{"compound": "W3SiGe5", "space_group": "Fmm2", "method": "DFT-PBE", "D_calc [g/cm^3]": 11.49, "average nearest-neighbor distance [Å]": 2.671, "a-axis length [Å]": 4.702, "unit-cell parameter b [Å]": 14.11, "length of lattice vector c [Å]": 8.211, "mean interatomic distance between silicon and its 10 nearest neighbouring atoms [Å]": 2.716}
{"compound": "Co3NiFe8", "space_group": "Pm-3m", "system": "In substituting for Fe, 1 in 16", "method": "DFT-PBEsol", "ΔE_sub [eV]": -0.4}
{"compound": "Ta4C3", "space_group": "R3m", "system": "point defect O_i×, 28-atom cell, C-rich", "method": "SevenNet-0 (machine-learned potential)", "defect formation energy [eV]": -2.4}
{"compound": "(11-20)-oriented InAlCO surface", "space_group": "P3m1", "system": "6.9 Å film", "method": "DFT-PBEsol", "VBM depth below vacuum [eV]": 4.9}
{"compound": "YBe2N2Br", "space_group": "P-6m2", "method": "DFT-r2SCAN", "a-axis length [Å]": 3.154, "length of lattice vector c [Å]": 8.717}
{"compound": "ordered ZnS0.2Se0.6Te0.2", "space_group": "Imm2", "method": "SevenNet-l3i5 (machine-learned potential)", "bulk elastic modulus [GPa]": 57}
{"compound": "GeSb2Se2Te2", "system": "point defect v_Ge× in a sheet, 28-atom cell, from the pure elements", "method": "rVV10", "defect formation energy [eV]": 1.1}
{"compound": "ordered Sn0.5Si0.5O2", "space_group": "I-4", "method": "DFT-HSE06", "calculated minimum direct band gap [eV]": 5.213}
{"compound": "SnBi2Se2Te2", "space_group": "R3m", "system": "sheet, 1 layer", "method": "DFT-HSE06", "remark": "doubtful", "EA [eV]": 4.2}
{"compound": "(010)-oriented AlCo2IrTi2 surface", "space_group": "Amm2", "system": "3.8 Å film", "method": "DFT-PBEsol", "surface formation energy [J/m2]": 2.2}
{"compound": "AgPS3", "space_group": "C2/m", "system": "(110) surface, 22.6 Å film", "method": "DFT-PBE", "EA [eV]": 4.3}
{"compound": "(100)-oriented CdPbSe2 surface", "space_group": "Pmn21", "system": "8.1 Å film", "method": "PET-OMat-S (machine-learned potential)", "surface formation energy [J/m2]": 0.1}
{"compound": "MoTeSe", "space_group": "C2/m", "method": "rev-vdW-DF2", "directionally averaged hole effective mass (harmonic mean) [m₀]": 1.312}
{"compound": "GaS", "space_group": "R-3m", "system": "atomically thin sheet, 1 layer", "method": "DFT (LDA)", "VBM depth below vacuum [eV]": 6.3, "measured": "GaS (P63/mmc): ionisation energy 6.5 eV (ultraviolet photoemission in ultrahigh vacuum)"}
{"compound": "Ti3CN2", "space_group": "P-1", "method": "DFT (LDA)", "electronic DOS in a window of about ±0.4 eV centered on the Fermi energy [states/eV per atom]": 0.350}
{"compound": "(110)-oriented In2Si2O7 surface", "space_group": "C2/m", "system": "15.6 Å film", "method": "PBE0@PBE", "calculated minimum direct band gap [eV]": 5.103}